Calculated properties

At the r2SCAN+rVV10 level, C10H10FeN12O2 (P21/c) shows an atomic volume of 9.3 A^3/atom.

Experiment gives Na2MgInF7 (Pnma) a volume of 13.16 Å³/atom (diffraction). According to DFT (r2SCAN), weberite-type Na2MgInF7 has an atomic volume of 12.6 A^3/atom.

At the r2SCAN+rVV10 level, Ra1 Rb1 S4 V1 (P21/m) shows an atomic volume of 29.2 A^3/atom.

According to DFT (r2SCAN), Ir1 Li1 O6 Ra3 (C2/c) has an atomic volume of 16.6 A^3/atom.

At the DFT (r2SCAN) level, YPdSn3 (Cmmm) shows an atomic volume of 24.7 A^3/atom.

According to r2SCAN+U+rVV10, FrKMnBr4 (P21/m) has an atomic volume of 35.6 A^3/atom.

According to DFT (r2SCAN), Al1 Ni1 Rh1 Zn1 (F-43m) has an atomic volume of 12.5 A^3/atom.

According to r2SCAN+rVV10, RbTbSeS (R3m) has an atomic volume of 28.6 A^3/atom.

According to DFT (r2SCAN), Ac1 Rh2 Si1 (Cmcm) has an atomic volume of 19.8 A^3/atom.

In experiments on C7H7BrN2S (P-1), the volume is 11.90 Å³/atom (100 K, diffraction). According to r2SCAN+rVV10, C7H7BrN2S (P-1) has an atomic volume of 11.5 A^3/atom.

According to DFT (r2SCAN), Au1 Nb1 Pd6 (P4/mmm) has an atomic volume of 15.4 A^3/atom.

According to DFT (r2SCAN), Ba2 Ir3 (Cmce) has an atomic volume of 24.9 A^3/atom.